1. PdNiSi₂ in Pmn2₁, (100) face, d_slab = 10.2 Å: RPBE workfunction 4.58 eV
2. Si₂CGe in Pmn2₁, Al-for-Si substitution (AlSi) (3-fold site), 25% Al doping: DFT (PBEsol) (remark: doubtful) DOS near EF (about ±0.4 eV) 0.086 states/eV per atom
3. Si₄C₃Ge in Amm2, Sn-for-Ge substitution (SnGe), 1 out of 4: r2SCAN+D3(BJ)-ATM energy of substitution 2.28 eV
4. NiFeSb in R3m: r2SCAN meta-GGA cell parameter a 4.085 Å, c-axis lattice parameter 10.25 Å
5. NaAgH2F4 in C2/m, (010) surface, 3.5 Å film: DFT (PBEsol) slab thickness between the outermost nuclei 2.164 Å, minimum interatomic distance 1.075 Å
6. zirconium nickel tin half-Heusler: DFT (PBE) calculated E_gap 0.51 eV [measured: band gap = 0.46 eV (activation of high-temperature resistivity)]
7. vulcanite (CuTe) in Pmmn, sheet, 1 layer: PBE+D3(BJ) calculated E_gap 0.00 eV
8. lithium metagermanate (Li₂GeO₃) in Cmc2₁, (100) face, d_slab = 9.6 Å: RPBE calculated E_gap 3.91 eV [measured: bulk Li2GeO3 (Cmc21): optical gap = 6.0 eV]
9. Pt2NiCuAl5 in P3m1, (11-20) surface, 6.1 Å film: DFT (PBEsol) workfunction 4.65 eV
10. TiO2 in P6222, neutral O interstitial, 27-atom cell, O-rich: r2SCAN meta-GGA (remark: doubtful: it includes the strain energy of another functional's geometry) formation enthalpy 1.03 eV
11. bcc vanadium, (311) face, d_slab = 5.9 Å: DFT (PBE) DOS near EF (about ±0.2 eV) 1.677 states/eV per atom
12. AuCuSn₂ in Pnnm, (010) face, d_slab = 7.2 Å: PET-OMat-S (machine-learned potential) γ_surf 0.57 J m⁻²
13. δ-hafnium nitride, (001) face, d_slab = 11.2 Å: DFT (PBE) calculated E_gap 0.00 eV [measured: bulk HfN (Fm-3m): band gap = 0 eV (a metal, no gap)]
14. RbNaF₂ in P4/mmm, (110) face, d_slab = 7.9 Å: r2SCAN meta-GGA electron affinity 0.54 eV
15. Sr₄Fe₂NiPtO₁₂ in I4/mmm: DFT (PBE) DOS near EF (about ±0.4 eV) 0.433 states/eV per atom, spin polarization near the Fermi level -38.88 %, maximum spin magnetic moment on a single atom 2.629 μB
16. VRuSi in F4̄3m, (110) face, d_slab = 4.0 Å: DFT (PBEsol) average nearest-neighbour interatomic distance 2.321 Å, slab thickness between the outermost nuclei 2.155 Å, minimum interatomic distance 2.280 Å
17. TiVGe₄ in F222, neutral Ti on the vanadium site (Ti_V), 36 atoms/cell: r2SCAN meta-GGA mean radial shift ⟨Δr⟩ of the defect's first neighbours (negative if inward) 0.021 Å, maximum host-atom displacement Δr_max 0.031 Å
18. kesterite copper zinc germanium selenide, Mn-for-Cu substitution (MnCu) (site 1 of 2), 25% Mn doping: DFT (PBE) calculated gap between the highest occupied and lowest unoccupied levels 0.000 eV
19. corundum-type titanium(III) oxide, (0001) face, d_slab = 7.0 Å: DFT-LDA (remark: doubtful: it includes the strain energy of another functional's geometry) γ_surf 2.08 J m⁻²
20. GeSi8C3 in P3m1, neutral C vacancy (site 2 of 3), 36-atom cell, from the pure elements: DFT (PBEsol) (remark: doubtful) formation enthalpy -3.31 eV
21. Ga2TeSe in P63mc, sheet, 3 layers: r2SCAN+D3(BJ) calculated E_gap 0.99 eV [measured: GaTe0.5Se0.5 (alloy, monoclinic, C2/m): band gap = 1.8 eV (nanostructure, photoluminescence)]
22. carbon (C) in R3̄m, Sb substitutional (SbC), +0.5% (111) epitaxial strain, dopant fraction 1/32: DFT (PBEsol) energy of substitution 14.98 eV
23. rock-salt LuBi in Fm-3m, (001) surface, 18.4 Å film: rSCAN (remark: doubtful: it includes the strain energy of another functional's geometry) γ_surf 0.52 J m⁻²
24. Sc5GaN6 in C2/m: PET-MAD-S 1.6+D3(BJ) (machine-learned potential) frequency of the lowest Γ-point optical mode (negative values denote imaginary frequencies) 107.8 cm^-1